Calculated properties

| compound | symmetry | system | functional | remark | result | measured |
|---|---|---|---|---|---|---|
| tetragonal NiCo₂W | P4/mmm, tetragonal | - | WC | doubtful: it includes the strain energy of another functional's geometry | formation energy -0.07 eV per atom | - |
| rhombohedral AlCdSbSe | R3m, rhombohedral | -1.2% isotropic strain within the (0001) plane | DFT (LDA) | - | volume 27.1 Å³ per atom | - |
| Eu2O2Se | P-3m1 | -3% uniaxial strain along [11-20], other dimensions held | DFT-r2SCAN | - | density of states within about 0.2 eV of the Fermi level 0.814 states/eV per atom; spin polarisation near the Fermi level 93.55 %; largest spin moment on one atom 6.127 μB; energy relative to the unstrained cell 8.503 meV/atom; uniaxial stress, positive in tension -5.076 GPa | - |
| TiW2NbSi4 | Pmm2 | - | PET-OMat-S (machine-learned potential) | - | shear modulus (Hill average) 45.00 GPa; Young's modulus (Hill average) 124.0 GPa; Poisson's ratio (Hill average) 0.378; longitudinal speed of sound in a polycrystal 5.194 km/s; transverse speed of sound in a polycrystal 2.302 km/s; elastic Debye temperature 312.4 K | - |
| trigonal Al₉CuRu₂ | P-3m1, trigonal | - | DFT (LDA) | - | volume 14.0 Å³ per atom | - |
| YIn2Ga2 | I4/mmm | - | DFT-PBEsol | - | lowest optical phonon at the zone centre (negative if imaginary) -50.86 cm⁻¹ | - |
| FeAlGa | Fdd2 | - | PBEsol+DMFT | - | largest lasting moment of a d shell in the paramagnet 0.060 μB; largest instantaneous moment of a d shell 1.709 μB | - |
| orthorhombic Zr₂MoHf₃C₂N₄ | Amm2, orthorhombic | - | DFT-PBEsol | - | longitudinal speed of sound in a polycrystal 6.806 km/s; transverse speed of sound in a polycrystal 3.958 km/s; elastic Debye temperature 577.8 K | - |
| orthorhombic TiGe | Immm, orthorhombic | - | DFT-r2SCAN | - | density of states within about 0.2 eV of the Fermi level 0.605 states/eV per atom | - |
| tetragonal InAgSc₂ | P4/mmm, tetragonal | at 1 GPa | PET-OMAD-S (machine-learned potential) | without LO-TO splitting | highest zone-center phonon frequency 209 cm⁻¹ | - |
| orthorhombic WNb₃Ta₂ | Cmmm, orthorhombic | - | DFT-PBEsol | - | density of states within about 0.4 eV of the Fermi level 1.177 states/eV per atom; shear modulus (Hill average) 52.35 GPa; Young's modulus (Hill average) 145.0 GPa; highest zone-centre vibration of the computed cell 225.0 cm⁻¹; energy of mixing from Nb5W and Ta5W in the Cmmm structure -1.252 meV/atom; Poisson's ratio (Hill average) 0.385 | - |
| orthorhombic ZnHg₂SeTe₂ | Imm2, orthorhombic | uniaxial strain ε = -3.6% along [100] | Stillinger-Weber (force field) | - | volume 29.5 Å³ per atom | - |
| In2SeS | R3m | on the lattice of Y2SeS | DFT-r2SCAN | - | lowest optical phonon at the zone centre (negative if imaginary) 72.06 cm⁻¹ | - |
| rhombohedral B₇P₂As₃Sb₂ | R3m, rhombohedral | - | DFT-PBEsol | - | calculated band gap 0.28 eV | - |
| tetragonal ZnCuSr₂O₄ | P4/mmm, tetragonal | +2% (001) biaxial strain, out-of-plane dimension fixed | DFT (LDA) | - | density of states within about 0.2 eV of the Fermi level 0.093 states/eV per atom | - |
| tetragonal SnCu₃ | I4/mmm, tetragonal | - | DFT (LDA) | - | density of states within about 0.2 eV of the Fermi level 0.245 states/eV per atom | - |
| LiIrS2 | R-3m | - | r2SCAN+D3(BJ) | - | lowest optical phonon at the zone centre (negative if imaginary) 120.5 cm⁻¹; mean electronic relative permittivity 9.754; long-wavelength refractive index (mean over directions) 3.123 | - |
| orthorhombic CuC₂N₃ | Cmcm, orthorhombic | +2% isotropic strain within the (010) plane | DFT (LDA) | doubtful: it relaxed to a cell whose proportions differ from the given one's by over 8% | energy relative to the unstrained cell 1.844 meV/atom; mean in-plane stress, positive in tension 1.351 GPa | - |
| orthorhombic ordered Hg₀.₂₅Cd₀.₇₅O | Pmmm, orthorhombic | uniaxial strain ε = +3% along [010] | DFT-PBEsol | - | lowest optical phonon at the zone centre (negative if imaginary) 72.29 cm⁻¹ | - |
| ZnCd3Zr4Bi4 | I4mm | - | DFT-PBEsol | - | formation energy -0.29 eV per atom | - |
| cubic CdO | Fm-3m, cubic | uniaxial strain ε = -2.4% along [001] | DFT-r2SCAN | - | density 8.239 g/cm³; mean distance to the nearest neighbour 2.296 Å; shortest distance from Cd to its first shell of neighbours 2.296 Å; longest distance from Cd to its first shell of neighbours 2.374 Å; mean transverse strain 0.883 % | unstrained CdO (Fm-3m): density 8.11 g/cm³ (crystalline) |
| Heusler TiFe2Sn | Fm-3m | - | RPA@r2SCAN | - | formation energy -0.29 eV per atom | - |
| rhombohedral ZnNiAuSr | R3m, rhombohedral | - | DFT-r2SCAN | - | calculated band gap 0.00 eV | - |
| KRbAl2Se4 | Pm | - | PET-OMAD-S (machine-learned potential) | without LO-TO splitting | highest zone-center phonon frequency 443 cm⁻¹ | - |
| monoclinic TaLi₃O₄ | C2/m, monoclinic | - | DFT-PBEsol | - | calculated band gap 2.56 eV | TaLi3O4 (alloy, Fm-3m): band gap 4.65 eV |
| rhombohedral CdSiO₃ | R-3, rhombohedral | - | SevenNet-0 (machine-learned potential) | - | formation energy -2.01 eV per atom | CdSiO3 (monoclinic, P21/c): formation enthalpy -1189 kJ/mol (298 K) |
| MgAg2SiTe4 | I-42m | - | DFT-HSE06 | - | lowest optical phonon at the zone centre (negative if imaginary) 37.45 cm⁻¹ | - |
| rhombohedral ordered Ge₀.₅Si₃.₅C | R3m, rhombohedral | -1% isotropic strain within the (0001) plane | GFN1-xTB (tight binding) | - | density of states within about 0.2 eV of the Fermi level 0.076 states/eV per atom; energy relative to the unstrained cell 2.251 meV/atom; mean in-plane stress, positive in tension -1.935 GPa | - |
| monoclinic LiSeS₇ | Cm, monoclinic | - | HSE06+D3(BJ) | - | formation energy -0.17 eV per atom | - |
| cubic PdPtCa₂ | Fm-3m, cubic | - | DFT-PBEsol | - | bulk modulus 73 GPa | - |
| trigonal Ti₅NbC₆ | P-3m1, trigonal | uniaxial strain ε = -1.5% along [0001] | DFT-r2SCAN | - | density of states within about 0.4 eV of the Fermi level 0.201 states/eV per atom; energy relative to the unstrained cell 3.508 meV/atom; uniaxial stress, positive in tension -7.121 GPa | - |
| rhombohedral Mo₂Zr₃ | R-3m, rhombohedral | - | DFT-HSE06 | - | formation energy -0.01 eV per atom | - |